Calculated properties

Crystal; experiment; Theory; Bulk elastic modulus [GPa]
cubic perovskite potassium tantalate; bulk modulus 230 GPa; LAK; 210
perovskite potassium nickel trifluoride; bulk modulus 85.07 GPa (cubic perovskite, 298 K, adiabatic, from single-crystal elastic constants, ultrasonic pulse); AM05; 80
fluorite calcium fluoride; bulk modulus 84.5 GPa (298 K, ultrasonic pulse superposition); PET-OMAD, Reuss's bound at 300 K, on a structure that the potential relaxed and DFT didn't; 79
tetragonal terbium phosphate; -; AM05, under hydrostatic pressure; 137